{"compound": "MgIn14TcO24 (magnesium indium technetium oxide)", "space_group": "P1, No. 1", "method": "r2SCAN", "remark": "the magnetic order is undecided", "maximum local magnetic moment [Bohr magnetons]": 1.75, "saturation magnetic polarisation Js [T]": 0.07, "energy change from FM to the most stable non-FM ordering [meV per magnetic atom]": 0.0}
{"compound": "YFe2Si3 (yttrium iron silicide)", "space_group": "P-3m1, No. 164", "method": "r2SCAN", "maximum local magnetic moment [Bohr magnetons]": 0.68, "saturation magnetic polarisation Js [T]": 0.00, "magnitude of the spin polarization at the Fermi level [%]": 0.00, "energy change from FM to the most stable non-FM ordering [meV per magnetic atom]": -19}
{"compound": "MoZn4In8Sn3Sb15Te", "space_group": "Cm", "method": "r2SCAN+rVV10", "remark": "the magnetic order is undecided", "maximum local magnetic moment [Bohr magnetons]": 2.11, "saturation magnetic polarisation Js [T]": 0.03, "magnitude of the spin polarization at the Fermi level [%]": 98, "energy change from FM to the most stable non-FM ordering [meV per magnetic atom]": 1.3}
{"compound": "Tl23Cu7AuTcBr48", "space_group": "P-1, No. 2", "method": "r2SCAN+U+rVV10", "remark": "the magnetic order is undecided", "maximum local magnetic moment [Bohr magnetons]": 2.14, "saturation magnetic polarisation Js [T]": 0.01, "magnitude of the spin polarization at the Fermi level [%]": 58, "energy change from FM to the most stable non-FM ordering [meV per magnetic atom]": -2}
{"compound": "Mn-Rh-Ga-Bi compound Mn2Rh4GaBi2", "space_group": "Cmcm, No. 63", "method": "r2SCAN", "remark": "the magnetic order is undecided", "maximum local magnetic moment [Bohr magnetons]": 3.89, "saturation magnetic polarisation Js [T]": 0.60, "magnitude of the spin polarization at the Fermi level [%]": 20, "energy change from FM to the most stable non-FM ordering [meV per magnetic atom]": 2.3}
{"compound": "Eu2Si (europium silicide)", "space_group": "Pnma, No. 62", "method": "r2SCAN", "maximum local magnetic moment [Bohr magnetons]": 6.86, "saturation magnetic polarisation Js [T]": 1.88, "magnitude of the spin polarization at the Fermi level [%]": 100, "energy change from FM to the most stable non-FM ordering [meV per magnetic atom]": 21}
{"compound": "NiNb2O6", "space_group": "Pbcn", "method": "r2SCAN+U+rVV10", "remark": "the magnetic order is undecided", "maximum local magnetic moment [Bohr magnetons]": 1.70, "saturation magnetic polarisation Js [T]": 0.23, "energy change from FM to the most stable non-FM ordering [meV per magnetic atom]": 0.0}
{"compound": "VF2 (vanadium fluoride)", "space_group": "I4/m, No. 87", "method": "r2SCAN+U", "maximum local magnetic moment [Bohr magnetons]": 2.27, "saturation magnetic polarisation Js [T]": 0.00, "energy change from FM to the most stable non-FM ordering [meV per magnetic atom]": -7}
{"compound": "Cu3Mg5CoO9", "space_group": "P-1", "method": "HSE06", "maximum local magnetic moment [Bohr magnetons]": 2.60, "saturation magnetic polarisation Js [T]": 0.00, "energy change from FM to the most stable non-FM ordering [meV per magnetic atom]": -25}
{"compound": "Ni3V2O8 (nickel vanadium oxide)", "space_group": "P2_1/c, No. 14", "method": "r2SCAN+U", "maximum local magnetic moment [Bohr magnetons]": 1.68, "saturation magnetic polarisation Js [T]": 0.00, "energy change from FM to the most stable non-FM ordering [meV per magnetic atom]": -15, "experimental value": "Ni3V2O8 (Cmce): ordered moment = 2.28 μB (single crystal, for Ni, 0.1 K, single-crystal neutron diffraction)"}
{"compound": "V-Tc-Al compound V3Tc2Al", "space_group": "Cmmm, No. 65", "method": "r2SCAN", "remark": "the magnetic order is undecided", "maximum local magnetic moment [Bohr magnetons]": 0.89, "saturation magnetic polarisation Js [T]": 0.23, "magnitude of the spin polarization at the Fermi level [%]": 64, "energy change from FM to the most stable non-FM ordering [meV per magnetic atom]": 1}
{"compound": "Ca3Fe2Hf2SiO12", "space_group": "I4_1/acd, No. 142", "method": "r2SCAN+U", "maximum local magnetic moment [Bohr magnetons]": 3.78, "saturation magnetic polarisation Js [T]": 0.00, "energy change from FM to the most stable non-FM ordering [meV per magnetic atom]": -14}
{"compound": "TiV2O4", "space_group": "Fd-3m", "method": "HSE06", "maximum local magnetic moment [Bohr magnetons]": 2.15, "saturation magnetic polarisation Js [T]": 0.00, "energy change from FM to the most stable non-FM ordering [meV per magnetic atom]": -156}
{"compound": "TiCrCo2Si2", "space_group": "Pmn21", "method": "PBEsol", "maximum local magnetic moment [Bohr magnetons]": 1.74, "saturation magnetic polarisation Js [T]": 0.00, "magnitude of the spin polarization at the Fermi level [%]": 0.00, "energy change from FM to the most stable non-FM ordering [meV per magnetic atom]": -34}
{"compound": "Mn5GaN2", "space_group": "Cmmm", "method": "r2SCAN", "maximum local magnetic moment [Bohr magnetons]": 3.12, "saturation magnetic polarisation Js [T]": 0.00, "magnitude of the spin polarization at the Fermi level [%]": 0.00, "energy change from FM to the most stable non-FM ordering [meV per magnetic atom]": -116}
{"compound": "EuTa7O19 (europium tantalum oxide)", "space_group": "P-6c2, No. 188", "method": "r2SCAN", "remark": "the magnetic order is undecided", "maximum local magnetic moment [Bohr magnetons]": 6.04, "saturation magnetic polarisation Js [T]": 0.21, "energy change from FM to the most stable non-FM ordering [meV per magnetic atom]": 0.0}
{"compound": "Pd-Mn-Sn compound Pd2MnSn", "space_group": "Fm-3m, No. 225", "method": "r2SCAN", "maximum local magnetic moment [Bohr magnetons]": 4.21, "saturation magnetic polarisation Js [T]": 0.78, "magnitude of the spin polarization at the Fermi level [%]": 10, "experimental value": "ordered moment = 4.23 μB (for Mn, magnetic and neutron diffraction study), saturation moment per atom = 1.05 μB (ground state)"}
{"compound": "Zr11N12 (zirconium nitride)", "space_group": "R-3m, No. 166", "method": "r2SCAN", "maximum local magnetic moment [Bohr magnetons]": 0.13, "saturation magnetic polarisation Js [T]": 0.05, "magnitude of the spin polarization at the Fermi level [%]": 30}
{"compound": "inverse Heusler Fe2CoSi", "space_group": "F-43m", "method": "r2SCAN", "maximum local magnetic moment [Bohr magnetons]": 2.81, "saturation magnetic polarisation Js [T]": 1.42, "magnitude of the spin polarization at the Fermi level [%]": 15, "energy change from FM to the most stable non-FM ordering [meV per magnetic atom]": 127, "experimental value": "saturation moment per atom = 1.248 μB (inverse Heusler Xa (Hg2CuTi type))"}
{"compound": "ScNbRu2", "space_group": "F-43m", "method": "r2SCAN", "maximum local magnetic moment [Bohr magnetons]": 0.86, "saturation magnetic polarisation Js [T]": 0.18, "magnitude of the spin polarization at the Fermi level [%]": 34, "energy change from FM to the most stable non-FM ordering [meV per magnetic atom]": 32}
{"compound": "Rb5Gd2Sc3O10", "space_group": "Cmcm", "method": "r2SCAN+rVV10", "maximum local magnetic moment [Bohr magnetons]": 6.85, "saturation magnetic polarisation Js [T]": 0.00, "energy change from FM to the most stable non-FM ordering [meV per magnetic atom]": -1}
{"compound": "KLaCo3Ge3", "space_group": "P4/nmm", "method": "r2SCAN+rVV10", "maximum local magnetic moment [Bohr magnetons]": 1.20, "saturation magnetic polarisation Js [T]": 0.00, "magnitude of the spin polarization at the Fermi level [%]": 0.00, "energy change from FM to the most stable non-FM ordering [meV per magnetic atom]": -36}
{"compound": "Mg3CoO4 (magnesium cobalt oxide)", "space_group": "Pm-3m, No. 221", "method": "r2SCAN+U", "maximum local magnetic moment [Bohr magnetons]": 2.56, "saturation magnetic polarisation Js [T]": 0.00, "energy change from FM to the most stable non-FM ordering [meV per magnetic atom]": -91}
{"compound": "MgV2N3 (magnesium vanadium nitride)", "space_group": "Cm, No. 8", "method": "r2SCAN", "maximum local magnetic moment [Bohr magnetons]": 0.95, "saturation magnetic polarisation Js [T]": 0.00}